compound & symmetry & method & enthalpy of formation [eV per atom] & experiment \\
\hline
B3O4Cl & P2_1 & r2SCAN+rVV10 & -2.31 & - \\
MgTiIrAl & F-43m & r2SCAN & -0.73 & - \\
MnCoRuAs & P4/nmm & r2SCAN & -0.20 & - \\
AgGaSiSe4 & I-4 & r2SCAN+rVV10 & -0.51 & - \\
MgBeF4 & I4_1/amd & HSE06 & -3.50 & - \\
BaBeGe2Te6 & P1 & r2SCAN+rVV10 & -0.53 & - \\
Fe2Sb2O7 & Fd-3m & r2SCAN+U & -1.54 & - \\
SrEuF4 & P4/mmm & r2SCAN & -4.16 & - \\
NaMnInS3 & P63mc & r2SCAN & -1.10 & - \\
Cr3O4(OH)F & Cm & r2SCAN & -2.23 & - \\
KS & P-62m & r2SCAN & -1.11 & formation enthalpy -432 kJ/mol for K2S2, or -1.12 eV/atom (powder, 298.15 K, National Bureau of Standards selected value from evaluated thermochemical measurements) \\
Cs2Zr(PO4)2 & P-3m1 & r2SCAN & -2.82 & - \\